DFT results

Compound  Symmetry  System  Functional  Remark  Result  observed
CaZn2  P6/mmm  -  MACE-MPA-0 (machine-learned potential)  -  cell volume per atom 22 Å³ per atom  -
Ca2In2O5  Ima2  -  MACE-MPA-0+D3(BJ) (machine-learned potential)  -  E_form -2.4 eV/atom  -
perovskite KMgF3  Pm-3m  +3% uniaxial strain along [110]  PET-OMat-S (machine-learned potential)  -  cell volume per atom 14 Å³ per atom  unstrained KMgF3 (Pm-3m): volume = 12.70 Å³/atom (diffraction)
InGa2AsSb2  I-4m2  uniaxial strain ε = +1% along [100]  SevenNet-l3i5+D3(BJ) (machine-learned potential)  -  cell volume per atom 29 Å³ per atom  -
GaAl2As3  I-4m2  biaxially strained by +2% in the (001) plane  HSE06@PBE  -  theoretical bandgap 1.5 eV  -
RbZn2Al2  I4/mmm  -  PBEsol  -  density of states within about 0.2 eV of the Fermi energy 0.528 states/eV per atom  -
trigonal Te  P3121  -  PBE  -  theoretical bandgap 0.2 eV  band gap = 0.33 eV
NaCl (table salt)  -  -  GW (G0W0@PBE)  -  theoretical bandgap 8.1 eV  band gap = 8.5 eV (rock-salt, approximate)
BaLaAlO4  I4mm  -  PBEsol  without LO-TO splitting  ω_max(Γ) 597 1/cm  -
YGaGe  P-62m  -  PET-OMAD-S (machine-learned potential)  -  C44 37.78 GPa  -
cubic rubidium fluosilicate  -  +1% strain along [001], no Poisson relaxation  r2SCAN  doubtful  harmonic average of the effective mass of holes over crystal directions 9.158 m_e  -
Ba2SrIrO6  Fm-3m  -  r2SCAN  not the ground state; doubtful: it includes the strain energy of another functional's geometry  E_form -2.2 eV/atom  -
CaTiO2Cl2  Pmm2  -  LDA  doubtful: it includes the strain energy of another functional's geometry  E_form -2.8 eV/atom  -
La2MnSb4  P-4m2  +5.4% [100]/[001] shear strain  LDA  -  theoretical bandgap 0.0 eV  -
TaW2MoS8  P3m1  +3% uniaxial strain along [1-100]  LDA  -  density of states within about 0.4 eV of the Fermi energy 0.175 states/eV per atom  -
GeSi3O8  C2  +2.4% strain along [010], no Poisson relaxation  HSE06@PBE  -  theoretical direct gap Eg,dir 6.698 eV  -